Computed values

CsCl-type NiAl, -0.5% biaxial strain in the (001) plane; MACE-MPA-0 (machine-learned potential); V/N: 12 Å³/atom; vs experiment: unstrained NiAl (Pm-3m): volume = 11.96 Å³/atom (diffraction)
cubic perovskite CsCaCl3 (Pm-3m); r²SCAN+rVV10; V/N: 31 Å³/atom
In2ScAlN4 (R3m), -1% biaxial strain in the (0001) plane; PBEsol; V/N: 11 Å³/atom
Ti2SeS (Pmm2), +3.6% biaxial strain in the (010) plane; SevenNet-l3i5 (machine-learned potential); V/N: 17 Å³/atom